DFT results

CsDySb2Te5 [Pnma, No. 62] | r²SCAN+rVV10 | shear modulus 13 GPa | Young's modulus 34 GPa
W2Mn [I4/mmm, No. 139] | r²SCAN | shear modulus 80 GPa | Young's modulus 211 GPa
Cu2HfSe3 [C2/m, No. 12] | r²SCAN+rVV10 | shear modulus 28 GPa | Young's modulus 73 GPa
Cu3TiTa3O11 [C2/c] | r²SCAN+U | shear modulus 89 GPa | Young's modulus 236 GPa
MgCdGe2As4 [I-4, No. 82] | r²SCAN+rVV10 | shear modulus 30 GPa | Young's modulus 77 GPa
K8Ba7Cu8O15 [Pm, No. 6] | r²SCAN+U | shear modulus 23 GPa | Young's modulus 61 GPa
CeNiPb [F-43m] | r²SCAN | shear modulus 44 GPa | Young's modulus 112 GPa
chromium tantalate (CrTaO4) [P2/m, No. 10] | r²SCAN+U | shear modulus 72 GPa | Young's modulus 189 GPa [lab value: CrTaO4 (alloy, P42/mnm): shear modulus = 107 GPa, Young's modulus = 268 GPa]
ScMg4Ag3In2 [P4/mmm] | r²SCAN | shear modulus 30 GPa | Young's modulus 78 GPa
Ti3B4N [R-3m, No. 166] | r²SCAN | shear modulus 213 GPa | Young's modulus 505 GPa
V3Ru5CuGe [R3m, No. 160] | r²SCAN | shear modulus 117 GPa | Young's modulus 307 GPa
Po2Te3 [P3_121, No. 152] | r²SCAN+rVV10 | shear modulus 17 GPa | Young's modulus 44 GPa
Os2TiAl [P63/mmc] | r²SCAN | shear modulus 57 GPa | Young's modulus 158 GPa
Cs2TlPbF6 [Fm-3m, No. 225] | r²SCAN+rVV10 | shear modulus 18 GPa | Young's modulus 49 GPa
TiGaAl2 [I4/mmm, No. 139] | r²SCAN | shear modulus 93 GPa | Young's modulus 219 GPa
AcCd2Al2 [I4/mmm, No. 139] | r²SCAN | shear modulus 43 GPa | Young's modulus 106 GPa
rock salt manganese selenide | r²SCAN+U | shear modulus 41 GPa | Young's modulus 103 GPa
Ba2MgPd6 [Fm-3m, No. 225] | r²SCAN | shear modulus 9.7 GPa | Young's modulus 27.7 GPa
Ga2BAsS2 [P3m1, No. 156] | r²SCAN+rVV10 | shear modulus 34 GPa | Young's modulus 83 GPa
barium cuprate (BaCuO2) [Cmcm, No. 63] | r²SCAN+U | shear modulus 32 GPa | Young's modulus 86 GPa
TiP-type HfP [P63/mmc] | r²SCAN | shear modulus 90 GPa | Young's modulus 227 GPa
Ba3IrBi [Cmcm] | r²SCAN+rVV10 | shear modulus 13 GPa | Young's modulus 33 GPa
Y3SnN4 [Pm-3m, No. 221] | r²SCAN | shear modulus 102 GPa | Young's modulus 250 GPa
scandium aluminate (ScAlO3) [P2_1/c, No. 14] | r²SCAN | shear modulus 73 GPa | Young's modulus 191 GPa [lab value: ScAlO3 (perovskite, Pnma): shear modulus = 140 GPa (isotropic aggregate)]
Y3Ta3OsIr4PtSb6 [Pmm2, No. 25] | r²SCAN | shear modulus 67 GPa | Young's modulus 175 GPa
Sn2Sb [R-3m, No. 166] | r²SCAN+rVV10 | shear modulus 22 GPa | Young's modulus 56 GPa
La4Ti3O12 [R-3, No. 148] | GGA-PBEsol | shear modulus 77 GPa | Young's modulus 201 GPa
Cu2AlTe2I [I-4m2, No. 119] | r²SCAN | shear modulus 23 GPa | Young's modulus 59 GPa
Rb3Li4Mg4H5F10 [Cmmm, No. 65] | r²SCAN+rVV10 | shear modulus 46 GPa | Young's modulus 109 GPa
Na2ZnSnO4 [I-4, No. 82] | r²SCAN+rVV10 | shear modulus 15 GPa | Young's modulus 40 GPa
scandium nickel borocarbide (ScNi2B2C) [I4/mmm, No. 139] | r²SCAN | shear modulus 79 GPa | Young's modulus 210 GPa
HgGa2SiSb4 [I-42m, No. 121] | r²SCAN+rVV10 | shear modulus 31 GPa | Young's modulus 78 GPa